Computed values

Formula	Space group	Case	Functional	Remark	Result	observed
Cd₆SeSTe₄	C222	-	r²SCAN	-	volume 32 Å³/atom	-
Zn3Se2	P4mm	-	PBE	doubtful: it relaxed to a cell whose proportions differ from the given one's by over 8%	volume 32 Å³/atom	-
SnSb₇	R3m	-	AM05	-	density of states within about 0.2 eV of the Fermi level 0.333 states/eV per atom	-
Cd2SSe	-	sheet	PBEsol	-	mean in-plane Young's modulus of the sheet 64.64 N/m	-
AlSb	Cmcm	-	PBE	-	volume 24 Å³/atom	AlSb (F-43m): volume = 28.86 Å³/atom (diffraction)
cristobalite-type BAsO4	I-4	+1.5% biaxial strain in the (110) plane	PBEsol	-	strain normal to the (110) plane -1.008 %	-
ZnSiO₃	Cm	-	PBEsol	-	electron effective mass 0.33 m_e	-
BaSc₂B₂O₇	R32	-	r²SCAN	-	volume 18 Å³/atom	-
In₃AlN₄	Pm	+1% uniaxial strain along [100]	r²SCAN	-	lattice constant a 5.613 Å; lattice constant b 3.410 Å; lattice constant c 5.957 Å; density 6.225 g/cm³; mean distance to the nearest neighbour 2.025 Å; shortest distance from In to its first shell of neighbours 2.119 Å	-
pretulite (ScPO₄)	-	+0.5% biaxial strain in the (001) plane	LDA	-	volume 10 Å³/atom	unstrained ScPO4 (I41/amd): volume = 10.50 Å³/atom (diffraction)
Pt₂PdCoSi₄	Pm	-	PBE	-	formation energy -0.6 eV/atom	-
Cd₂Bi₂S₄IBr	Cm	-	optB88-vdW	-	hole mass (harmonic mean over directions) 1.472 m_e	-
K₃ClBr₂	P3m1	P3m1 order with 12% unlike pairs	rSCAN	doubtful: it includes the strain energy of another functional's geometry	energy relative to the P-6m2 order with 38% unlike pairs 0.709 meV/atom	-
MoSe₂	-	ultrathin sheet	r2SCAN+rVV10+SOC	-	lowest optical phonon at the zone centre (negative if imaginary) 168.5 cm⁻¹	-
InS	-	ultrathin sheet	r²SCAN	-	ionization potential 6.6 eV	-
BaSeO₄	F4̄3m	-	PBEsol	-	lattice constant a 7.564 Å; density 4.301 g/cm³; mean distance to the nearest neighbour 1.900 Å	-